Computed values

Pd4GeSi3 [Pm] by SevenNet-l3i5 (machine-learned potential) → volume 15.5 Å³/atom
Ba₂ZrPbO₆ [I4/m] by LDA (remark: doubtful) → hole mass (harmonic mean over directions) 1.831 m_e
KSbS₂ [C2/c], +3.38% shear strain between [001] and [010] by MACE-MPA-0 (machine-learned potential) → energy relative to the unstrained cell 0.460 meV/atom, shear stress 0.144 GPa
ordered GaP₀.₂₅As₀.₅Sb₀.₂₅ [P3m1] by PET-MAD-S 1.6 (machine-learned potential) → elastic constant C44 33.55 GPa, Poisson's ratio (Hill average) 0.239, Vickers hardness (empirical estimate) 5.968 GPa, longitudinal speed of sound in a polycrystal 4.750 km/s, transverse speed of sound in a polycrystal 2.780 km/s, elastic Debye temperature 319.9 K
BaCdPF [P4/nmm] by GW (G₀W₀@PBE) → calculated smallest direct gap 1.875 eV
SrBiCuS₃ [Cmcm] by BLYP (remark: without LO-TO splitting) → highest zone-center phonon 247 cm-1
C15 ZrMo₂, -0.8% uniaxial strain along [110] by GGA-PBEsol → density of states within about 0.2 eV of the Fermi level 0.543 states/eV per atom, energy relative to the unstrained cell 0.684 meV/atom, uniaxial stress, positive in tension -1.440 GPa
ordered Sn₀.₅Si₀.₅O₂ [P2₁] by r²SCAN → formation energy -2.20 eV/atom
Fe₄CoNi₃ [P4mm], -1.2% biaxial strain in the (100) plane by GGA-PBEsol → density of states within about 0.2 eV of the Fermi level 1.018 states/eV per atom, spin polarisation near the Fermi level -35.48 %, largest spin moment on one atom 2.411 μB, energy relative to the unstrained cell 4.227 meV/atom, mean in-plane stress, positive in tension -5.110 GPa
Sb₂SeTe₂ [R3m], -1.6% biaxial strain in the (0001) plane by PBE+D3(BJ) → energy relative to the unstrained cell 3.788 meV/atom, mean in-plane stress, positive in tension -1.288 GPa
ordered Sn₀.₁₂₅Ge₀.₈₇₅ [I4̄2m] by MACE-MPA-0 (machine-learned potential) → volume 24.7 Å³/atom
In3GaN4 [P3m1] by LDA (remark: doubtful: it includes the strain energy of another functional's geometry) → formation energy -0.46 eV/atom
ZnSnGe₂O₄ [Cm] by LDA → electron effective mass 0.38 m_e
InAlO₃ [R3] by GGA-PBEsol (remark: doubtful) → hole mass (harmonic mean over directions) 2.671 m_e
SnNiPF [P4/mmm], at 8 GPa by HSE06 (remark: doubtful: the cells may be in different spin or electronic states, so their differences needn't come from the stated change) → magnetic moment 0.25 μB/atom
PdPtSn₈ [C222], -1.5% uniaxial strain along [100] by r²SCAN → density of states within about 0.2 eV of the Fermi level 0.352 states/eV per atom, energy relative to the unstrained cell 1.444 meV/atom, uniaxial stress, positive in tension -1.219 GPa
rock-salt zinc oxide [Fm3̄m] by GW (G₀W₀@PBE) → calculated band gap 2.14 eV [experiment: ZnO (P63mc): band gap 3.28 eV (powder, 300 K, photoluminescence)]
HfPtS₄ [P2/m], -1.2% biaxial strain in the (100) plane by PBE+D3(BJ) (remark: without LO-TO splitting) → highest zone-center phonon 351 cm-1
MoSi₃C₄ [P3m1] by GFN1-xTB (tight binding) (remark: without LO-TO splitting) → highest zone-center phonon 750 cm-1
SnHfO₄ [P4̄2₁m], +3% uniaxial strain along [110] by r²SCAN → lattice constant a 4.871 Å, lattice constant c 6.359 Å, density 7.954 g/cm³, mean distance to the nearest neighbour 2.077 Å, shortest distance from O to its first shell of neighbours 2.066 Å, longest distance from O to its first shell of neighbours 2.126 Å
Cd₆S₂Se₃Te [P3m1] by PET-OMAD-S+D3(BJ) (machine-learned potential) → volume 27.0 Å³/atom
ordered Mo₀.₅W₀.₅O₃ [Amm2] by r²SCAN → electron effective mass 0.44 m_e
ordered In₀.₃₇₅Ga₀.₆₂₅Se, isolated sheet by GGA-PBE (remark: doubtful) → ionization potential 5.75 eV
MoSi2-type TaNi₂, at 3 GPa by GGA-PBE → resistivity times mean free path, ρλ (in the basal plane) 12.40 10⁻¹⁶ Ω m², resistivity times mean free path, ρλ (along c) 15.28 10⁻¹⁶ Ω m²
K₃Co₂Cl₇ [I4/mmm] by GGA-PBE → largest spin moment on one atom 2.495 μB
ordered Sn₀.₀₆₂₅Ge₀.₃₁₂₅Si₀.₆₂₅ [P1], -3.6% uniaxial strain along [010] by GFN1-xTB (tight binding) → energy relative to the unstrained cell 10.63 meV/atom, uniaxial stress, positive in tension -4.091 GPa
InAlN2 [P3m1], +2% biaxial strain in the (0001) plane by GGA-PBE → volume 13.7 Å³/atom
Li₄AgF₅ [C2/m], +1.5% biaxial strain in the (001) plane, other dimensions held by GGA-PBE → electron effective mass 1.01 m_e
HfNbAlC [P3m1] by GGA-PBEsol → density of states within about 0.4 eV of the Fermi level 0.335 states/eV per atom
Na3HI2 [P4/mmm] by PET-OMat-S+D3(BJ) (machine-learned potential) → volume 30.7 Å³/atom
silicon carbide [P3m1], +1.5% biaxial strain in the (0001) plane, other dimensions held by GGA-PBE → static dielectric constant 10.6 [experiment: unstrained SiC (phase not stated): static permittivity 9.7 (298 K)]
MnCuCd2 [P4/mmm], -1.2% biaxial strain in the (001) plane by GGA-PBEsol → magnetic moment 0.94 μB/atom